First-principles data

crystal, symmetry, system, measured, functional, "calculated direct gap Eg,dir [eV]"
rubidium palladium carbide Rb₂PdC₂, P3̄m1, in the K₂PdC₂ lattice, "unstrained Rb2PdC2 (P-3m1): smallest direct gap = 2.77 eV (powder, diffuse reflectance)", DFT-r2SCAN, 1.852
cesium scandium mercury bromide CsScHgBr₆, P312, under 1 GPa, -, GW (G₀W₀@r²SCAN), 4.166